{"formula": "Ce2 Cu1 Mn1 Si4", "sg": "Amm2", "xc": "GGA-PBEsol", "density of states within about 0.2 eV of the Fermi level [states/eV per atom]": 1.319, "spin polarisation near the Fermi level [%]": -18.09, "largest spin moment on one atom [μB]": 1.123}
{"formula": "HfNi4S4", "sg": "I-42m", "case": "+1% biaxial strain in the (110) plane", "xc": "GGA-PBEsol", "density of states within about 0.2 eV of the Fermi level [states/eV per atom]": 0.826, "energy relative to the unstrained cell [meV/atom]": 1.454, "mean in-plane stress, positive in tension [GPa]": 1.426}
{"formula": "As1 Au1 Sr1", "sg": "P-6m2", "case": "+1.6% isotropic strain within the (0001) plane", "xc": "HSE", "density of states within about 0.2 eV of the Fermi level [states/eV per atom]": 0.027}
{"formula": "cubic perovskite LaFeO₃", "xc": "r²SCAN", "density of states within about 0.2 eV of the Fermi level [states/eV per atom]": 0.308, "spin polarisation near the Fermi level [%]": -38.22, "largest spin moment on one atom [μB]": 3.612, "expt.": "LaFeO3 (orthorhombic perovskite, Pnma): ordered moment = 4.6 μB (for Fe)"}